{"formula": "MgAgBr3", "sg": "R-3", "case": "at the lattice parameters of MgAgCl3", "xc": "PBEsol+D3(BJ)", "calculated lowest direct bandgap [eV]": 2.834}
{"formula": "ZnMoO4", "sg": "P2/c", "case": "under biaxial strain of -3% in the (100) plane", "xc": "DD-RSH-CAM", "calculated lowest direct bandgap [eV]": 4.830, "experimental value": "unstrained ZnMoO4 (wolframite, P2/c): band gap = 3.22 eV"}
{"formula": "AgAlS2", "sg": "P3m1", "case": "+2.25% shear, axes [0001] and [11-20]", "xc": "vdW-DF3-opt2", "calculated lowest direct bandgap [eV]": 1.750, "experimental value": "unstrained AgAlS2 (I-42d): band gap = 3.19 eV (single crystal, 300 K, thermoreflectance)"}
{"formula": "BeIn2SnAs2P2", "sg": "C2", "xc": "WC", "calculated lowest direct bandgap [eV]": 0.501}
{"formula": "BaAsO3", "sg": "Fm-3m", "xc": "HSE06", "calculated lowest direct bandgap [eV]": 2.802}
{"formula": "ordered Ba0.25Ca0.75O", "sg": "Cmmm", "xc": "HSE06", "calculated lowest direct bandgap [eV]": 4.362}
{"formula": "ordered SnSe1.75S0.25", "sg": "Cm", "xc": "HSE06", "calculated lowest direct bandgap [eV]": 1.272}
{"formula": "B3N2P", "sg": "Imm2", "case": "under biaxial strain of -1% in the (100) plane", "xc": "GLLB-SC", "calculated lowest direct bandgap [eV]": 1.339}
{"formula": "NaScRuH6", "sg": "F-43m", "case": "on the lattice of NaYRuH6", "xc": "evGW0@r2SCAN", "calculated lowest direct bandgap [eV]": 3.761}
{"formula": "CaHgCl2", "sg": "R-3m", "case": "+2.25% shear strain between [0001] and [11-20]", "xc": "LC-ωPBE", "calculated lowest direct bandgap [eV]": 8.149}
{"formula": "Rb2LiTlCl6", "sg": "Fm-3m", "case": "at the lattice parameters of Cs2LiTlCl6", "xc": "HSEsol+SOC", "calculated lowest direct bandgap [eV]": 2.745}
{"formula": "NaBaAs", "sg": "P4/nmm", "xc": "LDA", "calculated lowest direct bandgap [eV]": 0.474}
{"formula": "MgHg2ZnSe4", "sg": "R3m", "case": "at the lattice parameters of MgHg2ZnS4", "xc": "HSE06", "calculated lowest direct bandgap [eV]": 1.253}
{"formula": "InGa3NP2As", "sg": "Pmm2", "case": "under biaxial strain of -3% in the (001) plane", "xc": "CAM-B3LYP", "calculated lowest direct bandgap [eV]": 3.206}
{"formula": "HfTi3Si2C6", "sg": "P3m1", "case": "under biaxial strain of -1.5% in the (0001) plane", "xc": "HSE06", "calculated lowest direct bandgap [eV]": 1.367}
{"formula": "Cs2RbGaF6", "sg": "Fm-3m", "xc": "evGW0@r2SCAN", "calculated lowest direct bandgap [eV]": 10.59}
{"formula": "LaCoPoO6", "sg": "P312", "case": "under biaxial strain of +4.5% in the (0001) plane", "xc": "HLE17", "calculated lowest direct bandgap [eV]": 1.198}
{"formula": "SrAl2S4", "sg": "I422", "case": "-0.8% biaxial strain in the (110) plane", "xc": "r2SCAN", "calculated lowest direct bandgap [eV]": 4.391}
{"formula": "Ga3VO7", "sg": "R3m", "case": "under biaxial strain of +2% in the (11-20) plane", "xc": "r2SCAN+rVV10", "calculated lowest direct bandgap [eV]": 3.699}
{"formula": "Pb2Cd2SeSTe2", "sg": "Pm", "xc": "DD-RSH-CAM+SOC", "calculated lowest direct bandgap [eV]": 0.639}
{"formula": "Sn2O3", "sg": "P21/c", "case": "under biaxial strain of -2.25% in the (001) plane", "xc": "RS-DDH", "calculated lowest direct bandgap [eV]": 2.540}
{"formula": "ScInAl2N4", "sg": "P2/m", "case": "under biaxial strain of -1% in the (001) plane", "xc": "M06", "calculated lowest direct bandgap [eV]": 3.932}
{"formula": "CsInZrF6", "sg": "C2", "xc": "PBEsol", "calculated lowest direct bandgap [eV]": 4.227}
{"formula": "K4NiSb2S8", "sg": "P-1", "case": "at the lattice parameters of K4NiP2S8", "xc": "GW (G₀W₀@r2SCAN)", "calculated lowest direct bandgap [eV]": 2.540}
{"formula": "AgCs2AlF6", "sg": "Fm-3m", "xc": "DD-RSH-CAM", "calculated lowest direct bandgap [eV]": 9.139}
{"formula": "Ba3MoO6", "sg": "C2/m", "case": "under biaxial strain of +1% in the (010) plane", "xc": "PBE0+SOC", "calculated lowest direct bandgap [eV]": 4.428}
{"formula": "Na4BaP2", "sg": "R-3m", "xc": "WC", "calculated lowest direct bandgap [eV]": 0.906}
{"formula": "ordered In0.5Al0.5P", "sg": "P3m1", "case": "-1.5% uniaxial deformation along [0001]", "xc": "GW (G₀W₀@r2SCAN)", "calculated lowest direct bandgap [eV]": 2.550, "experimental value": "In0.5Al0.5P (alloy, F-43m): smallest direct gap = 2.69 eV (film, 5 K)"}
{"formula": "BiPO4", "sg": "Cmcm", "xc": "HSE06", "calculated lowest direct bandgap [eV]": 5.436}
{"formula": "CdHg3ZnS5", "sg": "R3m", "xc": "HSE12s+SOC", "calculated lowest direct bandgap [eV]": 1.006}
{"formula": "Tl2ICl", "sg": "Amm2", "case": "-0.5% biaxial strain in the (001) plane", "xc": "rVV10", "calculated lowest direct bandgap [eV]": 1.544}
{"formula": "10H-SiC", "sg": "P3m1", "case": "under 16 GPa pressure", "xc": "HSE06", "calculated lowest direct bandgap [eV]": 4.175, "experimental value": "SiC (cubic, F-43m) at ambient pressure: smallest direct gap = 6.0 eV (300 K)"}